Simulation summary

Within MACE-MPA-0 (machine-learned potential), a neutral vacancy on the N sublattice (site 2 of 6) in GaIn₅N₆ [No. 156] (36-atom cell, μi = μi(pure element)) is found to have a defect formation enthalpy ΔHf of 1.14 eV.
A neutral vacancy on the O sublattice (site 2 of 4) in Ti₂SrBaO₆ [No. 99] (30-atom host supercell) was studied in PBE, where its maximum displacement of a host atom from its unrelaxed position equals 0.263 Å.
Substitutional P on the S site in BiSbSTe₂ [No. 160] (1/7 substitution) was studied in PBE+D3(BJ), where its lattice parameter a equals 4.175 Å, its lattice parameter c equals 29.04 Å, its mean distance between the dopant and its 6 nearest neighbours equals 2.878 Å and its ΔV/V (per-atom volumes) equals -0.762 %.
The (111) surface of L12 TaCo3 [Pm-3m] (8.3 Å film) was studied in LDA (remark: doubtful: it includes the strain energy of another functional's geometry), where its specific surface energy equals 3.23 J m-2.
an ordered GaAs₀.₇₅Sb₀.₂₅(010) slab [No. 8] (10.2 Å thick film) was studied in PBEsol, where its mean nearest-neighbor separation equals 2.469 Å, its slab thickness between the outermost nuclei equals 9.050 Å and its minimum atomic pair distance r_min equals 2.409 Å.
In₃P₂As [No. 8] was studied in HSE06, where its theoretical band gap equals 1.20 eV.
Within PBE, a neutral vacancy on the Rb sublattice in NbRbO₃ [No. 99] (30-atom host supercell) (remark: doubtful) is found to have a total spin magnetic moment of the cell of 0.106 μB and a largest atomic spin magnetic moment of 0.010 μB.
Within PBEsol, a Ti₂CO₂(100) slab [No. 119] (8.2 Å thick film) is found to have a specific surface energy of 1.29 J m-2.
Within LDA, NbNBr [No. 156] is found to have an E_f of -0.99 eV/atom.
A neutral vacancy on the S sublattice in a sheet of ordered SnSe₀.₅S₁.₅ (36-atom host supercell) was studied in PBE (remark: doubtful), where its EA equals 5.21 eV.
Within WC, Sr2ZrTiO6 [P4/m] (remark: doubtful: it includes the strain energy of another functional's geometry) is found to have an E_f of -3.29 eV/atom.
Within LDA, substitutional Y on the Zr site in ordered Hf₀.₅Zr₀.₅ [No. 187] (biaxial ε∥ = -3% on (0001), doping level 1/18) is found to have a DOS near EF (about ±0.4 eV) of 1.111 states/eV per atom.
Sc4AlInN6 [Pm] was studied in PBEsol, where its K0 equals 211 GPa.
SnMnCa [No. 129] was studied in BLYP (remark: not the ground state), where its magnetic moment per atom equals 1.18 μB per atom.
Within PBE, an Al₂CuRh(110) slab [No. 123] (6.3 Å thick film) is found to have a workfunction of 4.67 eV.
Within r2SCAN, a 2D sheet of MoWS₂Se₂ [No. 8] (number of layers: 3) is found to have an ionization energy of 5.26 eV.
Within PBE, the (100) surface of ZrO2 [P42/nmc] (7.2 Å film) is found to have a specific surface energy of 0.88 J m-2. Experimentally, ZrO2 (tetragonal, P42/nmc) has a mean surface energy of 0.9 J/m² (powder, nanostructure, surface enthalpy, nanocrystalline, area from XRD crystallite size, oxide melt solution calorimetry).
Within RPBE, the (100) surface of GaAl4As5 [Imm2] (4.1 Å film) (remark: doubtful: it includes the strain energy of another functional's geometry) is found to have a specific surface energy of 0.49 J m-2.
Within r2SCAN, trigonal Te [P3121] is found to have a theoretical direct gap Eg,dir of 0.514 eV. In experiments on it, the band gap is 0.33 eV (hexagonal).
The (001) surface of PdNiSi2 [P21/m] (17.8 Å film) was studied in PBEsol (remark: doubtful: it includes the strain energy of another functional's geometry), where its specific surface energy equals 2.03 J m-2.
Within rVV10, a 2D sheet of PbBr₂ [No. 156] (number of layers: 2) is found to have a theoretical direct gap Eg,dir of 2.527 eV. Experiment gives bulk PbBr2 (Pnma) a band gap of 4.1 eV (8 K, two-photon excitation spectroscopy).
a ZnMg₂Si₂(001) slab [No. 13] (13.3 Å thick film) was studied in r2SCAN, where its specific surface energy equals 0.77 J m-2.
Sn₄GeC₃ [No. 215] was studied in PBE, where its K0 equals 91 GPa.
VZrF₆ [No. 139] was studied in PBE, where its largest atomic spin magnetic moment equals 2.863 μB.